| Formula | Space group | System | Functional | Remark | Result | expt. |
|---|---|---|---|---|---|---|
| IGZO | R3m | (112̄0) face, 5.0 Å slab | DFT-r2SCAN | doubtful: the cell's symmetry or starting geometry may have kept it from a lower structure | computed VBM–CBM gap 1.6 eV | bulk InGaZnO4 (R-3m): band gap 3.27 eV (powder, optical gap) |
| Cr₂HfZr₃N₆ | P6̄2m | - | MACE-MPA-0 (machine-learned potential) | - | isotropic aggregate VS 3.364 km s⁻¹; θD from elastic constants 502.0 K | - |
| zirconium trisulfide | - | atomically thin sheet | DFT-PBEsol | - | hole conductivity effective mass (directional harmonic mean) 0.459 m_0; mean 2D Young's modulus 88.31 N/m | - |
| Bi2S3 | C2/m | - | r2SCAN+D3(BJ) | - | average distance between Bi and its 3 nearest neighbours 2.656 Å | - |
| sodium iodide | - | (110) surface slab, thickness of about 11 Å, with substitution of the outermost Na by Ag | DFT-PBEsol | - | EA 4.5 eV | - |
| AlYN₂ | R3m | (112̄0) face, 6.8 Å slab | SevenNet-0 (machine-learned potential) | - | specific surface energy 0.6 J m⁻² | - |
| TaNbW2 | P2/m | - | DFT-PBE | - | bulk modulus B 242 GPa | - |
| NiAs-type palladium antimonide | - | Pb dopant on a Sb site, on 1 of 16 sublattice sites | DFT (LDA) | - | density of states within about 0.4 eV of the Fermi energy 0.432 states/eV per atom | - |
| magnesium sulfide | P6₃mc | (101̄0) face, 10.5 Å slab | DFT-PBEsol | doubtful: it includes the strain energy of another functional's geometry | specific surface energy 0.9 J m⁻² | - |
| Ta2Ti2PN3 | I4/mmm | - | DFT-PBE | - | density of states within about 0.4 eV of the Fermi energy 0.510 states/eV per atom | - |
| germanium nitride | P31c | - | DFT-r2SCAN | - | ΔHf -0.2 eV/atom | Ge3N4 (phase not stated): formation enthalpy -15.1 kcal/mol (298 K) |
| α-cesium fluorosulfite | Pnma | (010) face, 9.5 Å slab | DFT-PBEsol | - | specific surface energy 0.2 J m⁻² | - |
| ZrSnSe4 | P2/m | In substituting for Sn, under -3% of biaxial strain in the (100) plane ({0001} on the underlying hexagonal axes), 1 in 4 | PBE+D3(BJ) | - | unit-cell parameter a 6.104 Å; lattice constant b 3.657 Å; c-axis length 6.509 Å; ⟨d⟩ from the doped site to its 6 NNs 2.752 Å; relative change in mean atomic volume -0.494 % | - |
| Cd₄SSe₃ | Cm | (010) face, 10.6 Å slab | DFT-PBEsol | - | specific surface energy 0.3 J m⁻² | - |
| AsP₂N₅ | Cm | - | DFT-PBEsol | - | density ρ 4.244 g/cc; mean nearest-neighbor separation 1.691 Å; unit-cell parameter a 13.96 Å; lattice constant b 2.705 Å; c-axis length 4.532 Å; β (conventional cell) 108.9 degrees | - |
| Al₅Cu₂Rh₅Nb₂ | P4mm | Sn dopant on an Al site (site 4 of 5), dopant: Sn, 10% | DFT-PBEsol | doubtful: the average over energy may be far from the value at the Fermi level itself, and can even change the other way | density of states within about 0.4 eV of the Fermi energy 0.439 states/eV per atom | - |
| Hf₂SnSiO₈ | P1̄ | - | DFT-HSE06 | - | computed VBM–CBM gap 4.5 eV | - |
| NiCoGeSi | Pmm2 | - | PET-OMat-S (machine-learned potential) | doubtful: it relaxed to a cell whose proportions differ from the given one's by over 8%; without LO-TO splitting | ω_max(Γ) 342 1/cm | - |
| BaPbNb2O6 | Fm-3m | neutral Pb-on-Nb antisite, 30-atom cell | DFT-PBEsol | - | density of states within about 0.4 eV of the Fermi energy 0.207 states/eV per atom | - |
| dititanium carbide | Fd3̄m | neutral native Ti interstitial, periodic cell with 24 atoms | DFT-PBE | - | density of states within about 0.4 eV of the Fermi energy 0.628 states/eV per atom | - |
| AlScN₂ | P3m1 | (112̄0) face, 8.3 Å slab | PET-OMat-S (machine-learned potential) | - | specific surface energy 1.4 J m⁻² | - |
| Pb₂K₂PSb | P3m1 | Si dopant on a P site, on 1 of 4 sublattice sites | PBEsol+D3(BJ) | doubtful | total spin magnetic moment of the cell 0.111 μB; largest local spin magnetic moment μ_spin 0.071 μB | - |
| AlGa₂Li₃S₆ | C2/m | - | DFT-PBEsol | - | ΔHf -1.1 eV/atom | - |
| Al₂Ga₄AsN₃P₂ | C2 | - | DFT-PBE | doubtful: the gap is so narrow that the bands may be inverted | average electron effective mass 0.09 m_0 | - |
| ZrHf₃O₈ | I4̄2m | neutral Zr-on-Hf antisite (site 2 of 2), supercell size: 24 atoms, reference: pure elements | MACE-MPA-0 (machine-learned potential) | - | defect formation enthalpy ΔHf 0.6 eV | - |
| NiAs-type PtSb | P63/mmc | (11-20) surface, 8.5 Å film | PET-MAD-S 1.6 (machine-learned potential) | - | specific surface energy 0.8 J m⁻² | - |
| SnSi3 | R3m | Sb substituting for Sn, 1 in 7 | DFT-r2SCAN | - | unit-cell parameter a 4.030 Å; c-axis length 19.96 Å; ⟨d⟩ from the doped site to its 4 NNs 2.580 Å; relative change in mean atomic volume -0.389 % | - |
| MoWS₂Se₂ | Cm | atomically thin sheet, 1 layer thick | r2SCAN+D3(BJ) | - | computed VBM–CBM gap 1.8 eV | MoWS2Se2 (alloy, P63/mmc): optical gap 1.74 eV (nanostructure, UV-Vis absorbance) |
| PbSrBr₂I₂ | C2/m | atomically thin sheet, 2-layer | HSE06@PBE | - | computed Eg (direct) 3.769 eV | - |
| In₅P₃Sb₂ | R3m | Si dopant on a Sb site (site 2 of 2), dopant: Si, 16.7% | DFT-PBEsol | - | unit-cell parameter a 4.285 Å; c-axis length 53.36 Å; ⟨d⟩ from the doped site to its 4 NNs 2.540 Å; relative change in mean atomic volume -2.031 % | - |
| CrTi₂Si₆ | C222 | (001) face, 6.4 Å slab | DFT-PBEsol | doubtful | density of states within about 0.2 eV of the Fermi energy 0.891 states/eV per atom | - |
| TiSn2S4Se2 | Cm | Cl substituting for Se (next to 1 Sn and 2 Ti), 25% Cl | PBE+D3(BJ) | doubtful | total spin magnetic moment of the cell 0.096 μB; largest local spin magnetic moment μ_spin 0.027 μB | - |